Br1 H2 La1 in R-3m by HSE06 -> computed Eg 3.2 eV
Br2 Cl4 K2 V1 in I4/m by r2SCAN+U (remark: the magnetic order is undecided) -> net magnetic moment μ 0.1 μB/atom
La1 Sb1 Sc1 in I4/mmm by r2SCAN -> volume per atom 29 Å³/atom
CsEuInTe3 in Cmcm by PBE -> net magnetic moment μ 1.1 μB/atom
Ir1 Nd1 Si3 in I4mm by PBE -> compression modulus 128 GPa
CaCuF4 in I4/mcm by r2SCAN+rVV10 -> volume per atom 12 Å³/atom [lab value: volume = 12.43 Å³/atom (diffraction)]
Ge2 La1 Os2 in I4/mmm by r2SCAN+rVV10 -> E_f -0.5 eV atom⁻¹
C1 Th6 Y2 in I4/mmm by r2SCAN+rVV10 -> net magnetic moment μ 0.0 μB/atom